In experiments on NiMn (Pm-3m), the volume is 13.23 Å³/atom (diffraction). According to PBEsol, B2 NiMn [Pm3̄m] has an atomic volume of 11.8 Å3/atom.
According to LAK, CaMgTe2 [P3m1] has a conduction-band effective mass of 0.24 m_e.
At the PBE level, a substitutional C impurity at the N site in Ga₃NP₂ [P3m1] (sublattice concentration 1/4) (remark: doubtful: it includes the strain energy of another functional's geometry) shows a substitution energy E_sub of 1.58 eV.
According to PBE, the (10-10) surface of MgCdSe2 [P63mc] (11.2 Å film) has an ionisation energy of 5.74 eV.
According to PBEsol, a (010)-oriented ordered Sn₀.₅Ge₀.₅Te surface [Cm] (8.6 Å thick) has a surface formation energy of 0.32 J/m^2.
According to LDA, the neutral Sn vacancy in MgSnSb₂ [R3m] (28-atom simulation cell, with respect to the elemental phases) (remark: doubtful: it includes the strain energy of another functional's geometry) has a defect formation energy of 1.37 eV.
According to PBE+D3(BJ), a two-dimensional (2D) nanosheet of Sb₂S₃ [C2/m] (thickness of 2 layers) has an average nearest-neighbor distance ⟨d_NN⟩ of 2.508 Å, a geometric thickness (center to center of the outermost atoms) of 15.62 Å and a mean interlayer d-spacing of 9.007 Å.
At the PBEsol level, a substitutional N impurity at the O site (site 10 of 10) in ordered Ta₀.₅Nb₀.₅VO₅ [Pm] (5% N doping) shows a net spin magnetisation per cell of 1 μ_B and a largest local spin magnetic moment μ_spin of 0.366 μ_B.
According to PBEsol, LaEuV2O8 [I-4m2] has a unit-cell edge length a of 7.338 Å, a length of lattice vector c of 6.417 Å, a ρ of 5.005 g/cm3, an average nearest-neighbor distance ⟨d_NN⟩ of 1.829 Å and a V–neighbour distance averaged over the 4 closest atoms of 1.713 Å.
According to PBEsol, the neutral Ru vacancy in RuNiAl₂ [Fm3̄m] (32-atom simulation cell, with respect to the elemental phases) has a defect formation energy of 0.78 eV.
According to PW91, a slab cut parallel to the (111) plane of AuGa₂ (thickness t ≈ 14 Å) (remark: doubtful) has a mean density of states in a window of roughly ±0.2 eV centred on E_F of 0.344 states/eV per atom.
According to PBE+D4, a two-dimensional (2D) nanosheet of ordered GaTe₀.₅Se₀.₅ [P3̄m1] (thickness of 3 layers) (remark: doubtful) has an electron affinity of 3.98 eV.
According to MACE-MPA-0 (machine-learned potential), a neutral Ga vacancy (site 3 of 4) in InGa4P5 [Cm] (30-atom cell, from the pure elements) has a defect formation energy of 3.03 eV.
At the PBEsol level, a neutral Li interstitial defect in ordered Ge₀.₂₅Si₀.₇₅O₂ [C2] (24-atom simulation cell, with respect to the elemental phases) shows a defect formation energy of -0.07 eV.
According to r2SCAN+D3(BJ), chalcopyrite Ga₀.₅Al₀.₅P has a formation enthalpy of -0.62 eV atom⁻¹.
When AgCl (Fm-3m) is measured, the ionisation energy is 7.55 eV (UPS). According to r2SCAN, a (001)-oriented NaCl-type AgCl surface (8.2 Å thick) has an ionisation energy of 5.52 eV.
According to PBEsol, the neutral Ti vacancy in rutile TiO₂ (24 atoms per supercell) has an average displacement of first-nearest-neighbor atoms away from the defect site of 0.163 Å and a maximum host-atom displacement of 0.427 Å.
As measured, InP (P63mc) has a band gap of 1.42 eV (nanostructure, 300 K, photoluminescence). According to vdW-DF-cx, WZ InP has a calculated minimum vertical band gap of 0.639 eV.
When LiH (Fm-3m) is measured, the static permittivity is 13.2 (298 K, 6Li isotope). At the r2SCAN level, LiH [Fm3̄m] shows a static relative permittivity of 13.6.
According to HSE06, ordered Ga₀.₅Al₀.₃₇₅In₀.₁₂₅Sb [R3m] (remark: doubtful: it includes the strain energy of another functional's geometry) has an alloy formation enthalpy from the R3m parent compounds GaAlSb₂ and GaInSb₂ of 2.163 meV/atom.
In experiments on TaN (phase not stated), the work function is 4.3 eV (film, approximate, gate metal). At the PBEsol level, a (101̄0)-oriented TaN surface [P6₃/mmc] (5.1 Å thick) shows an electron work function of 3.73 eV.
At the HSE06 level, a substitutional Pb impurity at the Sr site in Sr₂HfRuO₆ [I4/m] (sublattice concentration 1/6) shows a net spin magnetisation per cell of 6 μ_B and a largest local spin magnetic moment μ_spin of 1.179 μ_B.
In experiments on Mg0.5Zn0.5O (alloy), the band gap is 4.5 eV (film, metastable solid solution). According to revPBE+D3(BJ), a (010)-oriented ordered Mg₀.₅Zn₀.₅O surface [Pmc2₁] (17.0 Å thick) has a calculated VBM–CBM gap of 2.14 eV.
At the SevenNet-0 (machine-learned potential) level, a substitutional B impurity at the N site (next to 3 Hf and 3 Ti) in HfTi₂N₃ [P3̄m1] (sublattice concentration 1/12) shows a substitution energy E_sub of 2.63 eV.
According to r2SCAN, Ba4Mg2In2SiGe3 [Fmm2] has a mean density of states in a window of roughly ±0.4 eV centred on E_F of 0.417 states/eV per atom and an alloy formation enthalpy from the Pmm2 parent compounds Ba₂MgInGe₂ and Ba₂MgInSi₂ of 1.424 meV/atom.
At the SevenNet-l3i5 (machine-learned potential) level, a (0001)-oriented ReFe₃ surface [P6₃/mmc] (4.0 Å thick) shows a surface formation energy of 2.38 J/m^2.
At the r2SCAN level, a substitutional Sb impurity at the Bi site in Laves phase KBi₂ (sublattice concentration 1/16) shows a substitution energy E_sub of 0.05 eV.
According to PBEsol, a (001)-oriented RuNiGeSi surface [P2₁] (9.4 Å thick) has an electron work function of 4.78 eV.
According to PET-OMat-S+D3(BJ) (machine-learned potential), a neutral S interstitial in W2MoS5Te [Cm] (27-atom cell, from the pure elements) has a defect formation energy of 2.52 eV.
According to PBE, a (112̄0)-oriented In₅NP₂As₂ surface [R3m] (4.2 Å thick) has an ionisation energy of 5.32 eV.
At the LDA level, a neutral Ti vacancy (next to 6 Al, 4 Ga and 2 Ti) in TiGaAl [I41md] (24-atom cell) shows a mean density of states in a window of roughly ±0.4 eV centred on E_F of 0.427 states/eV per atom.
According to LDA, a (110)-oriented cubic LaH₃ surface (9.8 Å thick) has an ionisation energy of 2.66 eV.